Computed values

S2 Te1 Y2 in I41md | revTPSS | formation energy: -1.54 eV/atom
lanthanum scandate (LaScO3) in P3m1 | rSCAN (remark: doubtful: it includes the strain energy of another functional's geometry) | formation energy: -3.66 eV/atom
Hg1 Pb1 Te2 in P3m1 | DFT (LDA) | formation energy: -0.09 eV/atom
WC-type NbN in P-6m2 | DFT (PBE) | formation energy: -1.17 eV/atom [experiment: NbN (phase not stated): formation enthalpy = -237.7 kJ/mol (298 K)]
Ca1 Fe2 O6 Sr1 in P4/mmm | DFT (PBEsol) (remark: doubtful: it includes the strain energy of another functional's geometry) | formation energy: -2.03 eV/atom
Ga1 Ge1 Sb3 Te7 in P3m1 | TPSS (remark: doubtful: it includes the strain energy of another functional's geometry) | formation energy: -0.13 eV/atom
Ge1 Pt4 Si1 in Pmc21 | DFT (r2SCAN) (remark: doubtful: it includes the strain energy of another functional's geometry) | formation energy: -0.50 eV/atom
Ho3 Mn1 P4 Sc3 in P63mc | DFT (PBE) | formation energy: -1.02 eV/atom
O2 Pb1 Sr1 in Pma2 | MACE-MPA-0 (machine-learned potential) | formation energy: -2.02 eV/atom
La5 Sb3 in P63/mcm | RPBE (remark: doubtful: it includes the strain energy of another functional's geometry) | formation energy: -0.99 eV/atom [experiment: formation enthalpy = -853.7 kJ/mol, or -1.106 eV/atom (300 K, direct-reaction isoperibol calorimetry)]
Ge1 Se2 Sn1 in R-3m | PET-MAD-S 1.6 (machine-learned potential) | formation energy: -0.27 eV/atom
Co7 Ir1 in Fmmm | PET-OMat-S (machine-learned potential) | formation energy: 0.03 eV/atom
Ge1 Mg1 P1 Sb1 in R3m | vdW-DF-cx (remark: doubtful: it includes the strain energy of another functional's geometry) | formation energy: 0.10 eV/atom
tungsten mononitride (WN) in P63mc | DFT (PBE) (remark: doubtful: it includes the strain energy of another functional's geometry) | formation energy: -0.24 eV/atom [experiment: WN (phase not stated): formation enthalpy = -24 kJ/mol]
Cu2 Mg3 P2 S1 in P4/mmm | PET-OMAD-S (machine-learned potential) | formation energy: -0.59 eV/atom
C1 Ge1 Sn2 in R3m | PET-OMat-S (machine-learned potential) | formation energy: 0.64 eV/atom
Ru1 Se4 Ta1 in P21/c | DFT (PBEsol) | formation energy: -0.35 eV/atom
Au1 Pt1 in Pm-3m | rSCAN | formation energy: 0.12 eV/atom
Bi1 Hf1 K1 O6 Ti1 in F-43m | DFT (r2SCAN) | formation energy: -2.71 eV/atom
Cu2 La2 Mg1 in P4/mbm | MACE-MPA-0 (machine-learned potential) | formation energy: -0.20 eV/atom
Cu1 Nb1 in R-3m | revPBE (remark: doubtful: it includes the strain energy of another functional's geometry) | formation energy: 0.24 eV/atom
beta-bismuth niobate | DFT (PBE) (remark: doubtful: it includes the strain energy of another functional's geometry) | formation energy: -2.01 eV/atom
Ag3 Cu1 In4 in Pmm2 | DFT (r2SCAN) | formation energy: 0.05 eV/atom
wurtzite silicon carbide, wurtzite starting geometry | DFT (r2SCAN) (remark: doubtful: it includes the strain energy of another functional's geometry) | formation energy: -0.36 eV/atom [experiment: SiC (3C, F-43m): formation enthalpy = -62.7 kJ/mol (298 K)]
In1 Si1 in F-43m | PET-MAD-S 1.6 (machine-learned potential) | formation energy: 0.49 eV/atom
In1 N2 Sc1 in P4/mmm | DFT (PBE) | formation energy: -0.74 eV/atom
N6 Ti5 Zr1 in C2/m | PET-OMAD-S (machine-learned potential) | formation energy: -1.93 eV/atom
S1 Sb2 Se1 Te1 in R3m | DFT (LDA) | formation energy: -0.19 eV/atom
Sr4As2O in I4/mmm | PBE+D3(BJ) (remark: doubtful: it includes the strain energy of another functional's geometry) | formation energy: -1.80 eV/atom
Sb1 Sc1 Se1 Te2 in Imm2 | DFT (PBEsol) | formation energy: -0.52 eV/atom
Cr2 Hf1 Mo4 Nb1 in P4/mmm | DFT (r2SCAN) | formation energy: 0.16 eV/atom
chromium tetraboride (CrB4) in Pnnm | DFT (PBEsol) | formation energy: -0.35 eV/atom